Relaxed structures from a DFT study of interstitial Mo in BN (F-43m); neutral

They can include metastable forms, forms that only their symmetry keeps from distorting, and reference structures, such as a clean host or a free molecule. Many lattices were held, and may come from another functional.

A supercell with the defect (32 B, 1 Mo and 32 N atoms), relaxed in r2SCAN:
65
Lattice="0 7.2267 0 -7.2267 0 0 0 0 7.2267" pbc="T T T"
B -1.882 1.813 0.031
B -5.392 5.344 0.031
B -3.559 7.159 0.067
B -0.465 7.163 0.064
B -5.179 1.686 0.33
N -0.891 2.7 0.876
N -4.457 2.758 0.947
N -6.324 4.504 0.9
N -2.71 4.494 0.907
N -4.504 6.288 0.938
N -2.732 0.895 0.976
N -0.98 6.249 0.978
N -6.175 0.971 1.143
B -7.198 1.843 1.834
B -5.422 3.641 1.804
B -1.797 3.609 1.792
B -7.217 5.415 1.811
B -3.605 5.403 1.824
B -1.848 0.006 1.86
B -3.589 1.802 1.865
B -5.392 7.196 1.883
N -0.936 0.916 2.686
N -2.71 2.718 2.706
N -6.315 2.786 2.681
N -4.51 4.518 2.709
N -0.907 4.539 2.688
N -6.324 6.326 2.723
N -2.71 6.32 2.733
N -4.477 0.899 2.751
B 0 3.681 3.545
B -3.597 0.005 3.622
B -0.021 0.061 3.584
B -5.395 1.846 3.567
B -1.836 1.818 3.589
B -3.609 3.615 3.612
B -5.422 5.423 3.585
B -1.797 5.434 3.617
N -6.435 1.116 4.287
N -1.019 2.8 4.427
N -6.315 4.545 4.441
N -2.718 0.9 4.509
N -4.501 2.709 4.518
N -2.71 4.521 4.509
N -4.457 6.279 4.469
N -0.891 6.351 4.527
B -7.146 2.175 5.052
B -3.59 1.799 5.428
B -1.836 3.637 5.409
B -5.395 3.659 5.38
B -7.198 5.392 5.383
B -3.589 5.362 5.425
B -1.882 7.196 5.414
B -5.18 6.896 5.54
N -6.434 2.939 6.111
Mo -6.411 0.907 6.32
N -2.718 2.717 6.326
N -4.477 4.475 6.328
N -0.936 4.54 6.311
N -6.175 6.084 6.256
N -2.732 6.251 6.331
N -4.348 0.825 6.402
N -1.214 0.79 6.437
B -3.597 3.605 7.222
B -0.021 3.642 7.165
B -1.848 5.367 7.22

A supercell with the defect (108 B, 1 Mo and 108 N atoms), relaxed in r2SCAN:
217
Lattice="0 10.84 0 -10.84 0 0 0 0 10.84" pbc="T T T"
B -5.41 1.8 0.017
B -1.902 1.82 0.026
B -3.628 3.622 0.001
B -5.414 5.412 0.003
B -7.202 7.189 0.008
B -3.626 7.204 0.003
B -0.001 7.214 0.005
B -8.995 8.942 0.047
B -5.401 8.994 0.016
B -3.64 10.819 0.019
B -7.135 10.768 0.07
B -0.477 10.775 0.065
B -8.78 1.678 0.34
N -4.523 2.712 0.914
N -0.895 2.696 0.881
N -9.936 4.51 0.887
N -6.312 4.52 0.908
N -2.714 4.515 0.901
N -8.124 6.308 0.911
N -4.516 6.309 0.909
N -0.908 6.318 0.902
N -9.933 8.095 0.933
N -6.309 8.102 0.92
N -2.731 8.098 0.913
N -8.099 9.891 0.947
N -4.518 9.913 0.926
N -6.277 0.882 0.953
N -2.772 0.902 0.956
N -8.055 2.758 0.958
N -0.99 9.852 0.986
N -9.778 0.958 1.153
B -3.639 1.805 1.835
B -9.031 3.633 1.824
B -5.414 3.616 1.813
B -1.801 3.609 1.796
B -7.221 5.416 1.812
B -3.612 5.413 1.808
B 0 5.413 1.798
B -9.029 7.204 1.824
B -5.414 7.21 1.817
B -1.81 7.212 1.812
B -10.834 9 1.838
B -7.209 9.003 1.836
B -3.621 9.015 1.823
B -5.401 10.823 1.845
B -1.866 0 1.865
B -10.807 1.826 1.855
B -7.166 1.797 1.873
B -8.995 10.791 1.896
N -4.522 0.898 2.742
N -0.909 0.899 2.721
N -9.93 2.743 2.744
N -6.3 2.713 2.737
N -2.714 2.712 2.709
N -8.124 4.525 2.717
N -4.515 4.516 2.712
N -0.905 4.518 2.701
N -9.936 6.316 2.712
N -6.318 6.315 2.717
N -2.712 6.318 2.711
N -8.123 8.11 2.728
N -4.515 8.116 2.722
N -0.907 8.115 2.724
N -9.933 9.905 2.744
N -6.309 9.918 2.736
N -2.731 9.925 2.741
N -8.08 0.889 2.771
B -9.017 1.813 3.634
B -5.412 1.805 3.636
B -1.815 1.812 3.613
B -7.22 3.618 3.621
B -3.615 3.617 3.61
B 0.001 3.636 3.616
B -9.031 5.429 3.611
B -5.417 5.417 3.615
B -1.81 5.422 3.605
B -7.22 7.217 3.622
B -3.612 7.221 3.618
B -0.002 7.222 3.616
B -9.029 9.015 3.634
B -5.414 9.021 3.629
B -1.81 9.026 3.627
B -7.202 10.83 3.649
B -3.626 10.836 3.635
B -0.001 10.834 3.625
N -9.936 0.908 4.518
N -6.307 0.9 4.535
N -2.725 0.905 4.511
N -8.118 2.72 4.518
N -4.519 2.714 4.516
N -0.915 2.726 4.503
N -9.937 4.544 4.502
N -6.32 4.519 4.517
N -2.718 4.524 4.506
N -8.125 6.322 4.516
N -4.517 6.322 4.517
N -0.909 6.332 4.506
N -9.936 8.127 4.523
N -6.318 8.121 4.524
N -2.712 8.127 4.521
N -8.124 9.928 4.53
N -4.516 9.929 4.53
N -0.908 9.936 4.52
B -9.029 0.003 5.424
B -1.825 0.008 5.407
B -7.214 1.809 5.419
B -3.629 1.812 5.409
B -0.011 1.83 5.396
B -9.031 3.646 5.391
B -5.421 3.617 5.418
B -1.824 3.628 5.398
B -7.222 5.421 5.417
B -3.618 5.425 5.414
B -0.003 5.445 5.393
B -9.031 7.227 5.41
B -5.417 7.223 5.421
B -1.81 7.234 5.416
B -7.221 9.026 5.422
B -3.612 9.03 5.426
B 0 9.041 5.425
B -5.414 10.835 5.426
N -8.114 0.909 6.308
N -4.522 0.902 6.32
N -0.951 0.922 6.278
N -6.318 2.712 6.322
N -2.746 2.724 6.294
N -9.936 2.775 6.255
N -8.123 4.526 6.312
N -4.525 4.523 6.316
N -0.924 4.559 6.28
N -9.937 6.336 6.294
N -6.32 6.321 6.319
N -2.718 6.333 6.314
N -8.124 8.121 6.314
N -4.515 8.127 6.322
N -0.905 8.137 6.32
N -6.312 9.931 6.318
N -2.714 9.937 6.323
N -9.936 9.952 6.329
B -0.016 3.696 7.142
B -7.204 0.001 7.209
B -0.03 0.067 7.19
B -5.419 1.806 7.223
B -1.863 1.824 7.179
B -9.02 1.853 7.157
B -7.22 3.615 7.223
B -3.633 3.625 7.214
B -9.031 5.447 7.193
B -5.421 5.421 7.222
B -1.824 5.44 7.211
B -7.22 7.218 7.22
B -3.615 7.229 7.222
B 0.001 7.223 7.203
B -9.031 9.014 7.205
B -5.414 9.025 7.222
B -1.801 9.043 7.23
B -3.628 10.838 7.217
N -10.061 1.127 7.893
N -1.041 2.814 8.025
N -6.314 0.894 8.13
N -2.747 0.905 8.108
N -8.12 2.713 8.126
N -4.526 2.713 8.126
N -6.318 4.516 8.126
N -2.746 4.545 8.115
N -9.936 4.584 8.064
N -8.118 6.321 8.118
N -4.519 6.322 8.124
N -0.915 6.335 8.113
N -9.93 8.095 8.096
N -6.3 8.102 8.125
N -2.714 8.129 8.127
N -8.055 9.88 8.081
N -4.523 9.924 8.127
N -0.895 9.958 8.143
B -10.778 2.183 8.656
B -7.198 1.796 9.042
B -3.63 1.81 9.029
B -5.419 3.615 9.032
B -9.02 3.681 8.986
B -1.863 3.66 9.014
B -7.214 5.419 9.029
B -3.628 5.429 9.026
B -0.011 5.442 9.008
B -9.017 7.205 9.026
B -5.412 7.203 9.034
B -1.815 7.226 9.026
B -10.807 8.983 9.013
B -7.166 8.966 9.041
B -3.639 9.003 9.034
B -5.41 10.822 9.038
B -1.902 10.812 9.019
B -8.779 10.498 9.161
N -10.06 2.945 9.711
Mo -10.02 0.905 9.933
N -4.522 0.894 9.945
N -6.314 2.708 9.944
N -2.747 2.731 9.934
N -8.114 4.531 9.929
N -4.522 4.519 9.937
N -0.951 4.56 9.917
N -9.936 6.321 9.93
N -6.307 6.303 9.938
N -2.725 6.327 9.933
N -8.079 8.067 9.95
N -4.522 8.097 9.941
N -0.909 8.117 9.939
N -9.777 9.685 9.88
N -2.772 9.882 9.937
N -7.95 0.814 10.024
N -1.223 0.793 10.046
N -6.277 9.886 9.956
B -7.204 3.629 10.838
B -0.03 3.648 10.772
B -9.029 5.415 10.835
B -1.825 5.432 10.831
B -1.866 8.974 10.839

A supercell with the defect (32 B, 1 Mo and 32 N atoms), relaxed in HSE06 with r2SCAN's correction to the forces for the k-mesh:
65
Lattice="0 7.1949 0 -7.1949 0 0 0 0 7.1949" pbc="T T T"
B -1.874 1.798 0.034
B -5.37 5.314 0.035
B -3.542 7.12 0.07
B -0.451 7.124 0.066
B -5.152 1.661 0.328
N -4.442 2.736 0.946
N -0.891 2.68 0.876
N -6.3 4.474 0.901
N -2.702 4.466 0.907
N -4.488 6.251 0.938
N -2.722 0.882 0.973
N -0.977 6.211 0.979
N -6.16 0.951 1.134
B -7.171 1.827 1.829
B -5.4 3.617 1.797
B -1.791 3.586 1.787
B -7.186 5.382 1.808
B -3.59 5.371 1.818
B -3.576 1.788 1.856
B -5.37 7.155 1.876
B -1.84 7.193 1.851
N -4.463 0.886 2.74
N -0.935 0.903 2.678
N -2.702 2.697 2.697
N -6.29 2.763 2.673
N -4.495 4.489 2.701
N -0.908 4.51 2.68
N -6.3 6.289 2.716
N -2.702 6.283 2.724
B -5.372 1.834 3.55
B -0.003 3.656 3.534
B -0.022 0.052 3.571
B -1.831 1.801 3.575
B -3.595 3.592 3.598
B -5.4 5.393 3.573
B -1.791 5.403 3.604
B -3.583 7.193 3.607
N -6.408 1.102 4.273
N -1.021 2.781 4.409
N -6.29 4.517 4.427
N -2.71 0.888 4.493
N -4.485 2.689 4.501
N -2.702 4.493 4.493
N -4.442 6.243 4.454
N -0.891 6.313 4.51
B -7.113 2.163 5.026
B -3.576 1.785 5.405
B -5.372 3.64 5.356
B -1.831 3.615 5.389
B -3.576 5.334 5.402
B -7.171 5.361 5.363
B -1.874 7.156 5.392
B -5.152 6.861 5.529
N -6.408 2.917 6.088
N -6.16 6.055 6.239
Mo -6.383 0.901 6.289
N -2.71 2.697 6.302
N -4.463 4.45 6.304
N -0.935 4.511 6.287
N -2.722 6.217 6.308
N -4.336 0.812 6.378
N -1.205 0.779 6.411
B -0.022 3.619 7.138
B -3.583 3.583 7.192
B -1.84 5.339 7.192

A supercell with the defect (32 B, 1 Mo and 32 N atoms), relaxed in PBEsol with r2SCAN's correction to the forces for the k-mesh:
65
Lattice="0 7.2134 0 -7.2134 0 0 0 0 7.2134" pbc="T T T"
B -1.878 1.804 0.033
B -5.384 5.329 0.037
B -3.551 7.138 0.07
B -0.449 7.139 0.07
B -5.16 1.665 0.332
N -4.452 2.747 0.95
N -0.893 2.686 0.879
N -6.317 4.485 0.904
N -2.709 4.478 0.909
N -4.5 6.267 0.941
N -2.729 0.884 0.974
N -0.98 6.223 0.985
N -6.178 0.952 1.135
B -7.191 1.831 1.832
B -5.413 3.627 1.802
B -1.795 3.595 1.792
B -7.205 5.394 1.814
B -3.598 5.385 1.823
B -3.586 1.792 1.859
B -5.384 7.171 1.88
B -1.843 7.211 1.855
N -4.475 0.888 2.745
N -0.937 0.905 2.686
N -2.71 2.704 2.703
N -6.306 2.768 2.68
N -4.507 4.5 2.708
N -0.911 4.52 2.688
N -6.317 6.304 2.724
N -2.709 6.299 2.731
B -0.003 3.663 3.546
B -0.022 0.05 3.581
B -5.385 1.838 3.559
B -1.837 1.806 3.583
B -3.604 3.602 3.606
B -5.413 5.407 3.582
B -1.795 5.416 3.613
B -3.592 7.211 3.614
N -6.424 1.104 4.286
N -1.03 2.789 4.419
N -6.306 4.529 4.44
N -2.718 0.89 4.504
N -4.496 2.696 4.512
N -2.71 4.505 4.504
N -4.452 6.259 4.461
N -0.893 6.33 4.522
B -7.133 2.173 5.035
B -3.587 1.792 5.417
B -5.385 3.649 5.37
B -1.837 3.625 5.403
B -3.586 5.349 5.416
B -7.191 5.376 5.377
B -1.878 7.175 5.404
B -5.16 6.876 5.543
N -6.424 2.923 6.105
Mo -6.399 0.906 6.302
N -2.718 2.704 6.318
N -4.475 4.463 6.32
N -0.937 4.523 6.304
N -6.178 6.073 6.257
N -2.729 6.234 6.324
N -4.349 0.816 6.393
N -1.205 0.781 6.427
B -3.592 3.594 7.211
B -0.022 3.627 7.158
B -1.843 5.353 7.211
